Computed values

Formula & Symmetry & measured & Method & Volume [Å³ per atom] \\
\hline
chalcopyrite CuInS2 & I-42d & volume 21.22 Å³/atom (diffraction) & WC & 21.2 \\
ZrSi2N4 & Pm, #6 & - & PET-OMAD-S (machine-learned potential) & 12.1 \\
orthorhombic Cd2SnO4 & - & volume 12.51 Å³/atom (diffraction) & PBEsol & 12.6 \\
W & Im-3m & volume 15.85 Å³/atom (diffraction) & PBE & 16.1 \\
AlGa2PAs2 & P1, #1 & - & PBE & 22.9 \\
MoSeTe & P63mc & - & rev-vdW-DF2 & 22.8 \\
GeSi5 & Imm2, #44 & - & MACE-MPA-0 (machine-learned potential) & 20.9 \\
ordered BeCd2Zn0.5Hg0.5Se4 & Cm, #8 & - & PET-OMAD-S (machine-learned potential) & 24.3 \\
corundum (Al2O3) & - & volume 8.49 Å³/atom (298 K, diffraction) & rigid-ion Morse (force field) & 8.3 \\
ordered Cd0.5Hg0.5S0.5Te0.5 & R3m, #160 & - & Stillinger-Weber (force field) & 29.1 \\
Cd5S3Se2 & I-4m2 & - & PBEsol & 26.1 \\
CaI2 & Pnnm, #58 & - & r²SCAN & 41.9 \\